crystal	symmetry	system	functional	remark	ionization potential [eV]	measured
(010)-oriented AgAlTe<sub>2</sub> surface	Pmn2<sub>1</sub>	8.8 Å film	DFT-PBEsol	-	4.82	-
InAlSb2	P-4m2	(100) surface, 20.2 Å film	DFT-HSE06	-	4.97	-
SnTeS<sub>4</sub>	C2/m	two-dimensional structure, 3 layers	HSE06+D3	-	6.19	-
(010)-oriented InGa<sub>4</sub>NAs<sub>4</sub> surface	Cm	7.8 Å film	optB88-vdW	-	5.20	-
(110)-oriented pyrite-type SiN<sub>2</sub> surface	-	4.7 Å film	WC	-	5.11	-
(010)-oriented BeZnS<sub>2</sub> surface	Cm	3.6 Å film	r2SCAN+D4	-	6.67	-
(010)-oriented ordered GaP<sub>0.4</sub>As<sub>0.2</sub>Sb<sub>0.4</sub> surface	Imm2	8.1 Å film	DFT-HSE06	-	5.03	-
(110)-oriented Cs<sub>2</sub>TlMnCl<sub>6</sub> surface	Fm-3m	7.5 Å film	DFT-r2SCAN	-	6.04	-
InGa<sub>5</sub>Te<sub>3</sub>Se<sub>3</sub>	Cm	two-dimensional structure, 2 layers	HSE06+D3	doubtful	5.56	-
SiS<sub>2</sub>	-	two-dimensional structure	mBEEF	-	7.04	-
Pb2SnSTe2	P-3m1	(11-20) surface, 8.8 Å film	vdW-DF2	-	4.53	-
(010)-oriented Sc<sub>2</sub>Te<sub>3</sub> surface	P2<sub>1</sub>/m	4.1 Å film	DFT (LDA)	-	5.91	-
MoTe<sub>2</sub>	P-6m2	two-dimensional structure, 4 layers	HSE12	-	5.25	MoTe2 (P63/mmc): ionisation energy 4.9 eV ((0001) face, photoemission)
(010)-oriented ordered AlAs<sub>0.5</sub>Sb<sub>0.5</sub> surface	Pmc2<sub>1</sub>	14.4 Å film	DFT-HSE06	-	5.19	-
(010)-oriented SrCaHgP<sub>2</sub> surface	Cmc2<sub>1</sub>	8.3 Å film	vdW-DF-C09	-	2.49	-
(11-20)-oriented NiAs-type BaO surface	-	11.2 Å film	DFT-HSE06	-	2.68	BaO (Fm-3m): ionisation energy 5 eV (photoemission threshold)
(001)-oriented LaIn<sub>3</sub>Bi<sub>2</sub> surface	C2/c	4.6 Å film	optPBE-vdW	-	4.29	-
(010)-oriented BiSO<sub>3</sub>F surface	P2<sub>1</sub>/m	3.5 Å film	DFT-r2SCAN	-	6.27	-
(11-20)-oriented AcTlSe<sub>2</sub> surface	R-3m	6.8 Å film	DFT-PBEsol	-	3.83	-
TiCl<sub>2</sub>	-	two-dimensional structure	DFT-r2SCAN	-	4.38	-
(11-20)-oriented CsMnVCl<sub>6</sub> surface	P312	12.6 Å film	DFT-r2SCAN	-	6.18	-
(100)-oriented ordered In<sub>0.6</sub>Al<sub>0.4</sub>P<sub>0.4</sub>As<sub>0.6</sub> surface	Imm2	8.2 Å film	DFT-PBEsol	-	5.16	-
ZnAlSbTe	R3m	(11-20) surface, 6.5 Å film	DFT (LDA)	-	5.25	-
(010)-oriented Al<sub>2</sub>SSe<sub>2</sub> surface	Imm2	11.3 Å film	SCAN	-	6.57	-
PbO	P212121	(001) surface, 13.0 Å film	DFT-HSE06	-	5.18	-
(100)-oriented ordered Mg<sub>0.4</sub>Cd<sub>0.4</sub>Zn<sub>0.2</sub>S surface	Imm2	8.0 Å film	vdW-DF2	-	6.42	-
CrAlSe<sub>3</sub>	Cmc2<sub>1</sub>	two-dimensional structure, 2 layers	vdW-DF-cx	-	5.78	-
MgBi<sub>2</sub>Te<sub>4</sub>	R-3m	two-dimensional structure, 1 layer	rVV10	-	5.35	-
GaS	Pnnm	(100) surface, 10.4 Å film	r2SCAN+D3(BJ)	-	5.86	GaS (P63/mmc): ionisation energy 6.5 eV (ultraviolet photoemission in ultrahigh vacuum)
RbMgAgTe<sub>2</sub>	-	(100)-oriented film, about 9 Å thick, with S for the outermost Te	DFT-r2SCAN	-	4.03	-
(11-20)-oriented CdAlSbSe surface	R3m	15.2 Å film	r2SCAN+D4	-	5.35	-
(100)-oriented Ra<sub>2</sub>TeF<sub>2</sub> surface	I4/mmm	4.4 Å film	HLE16	-	4.21	-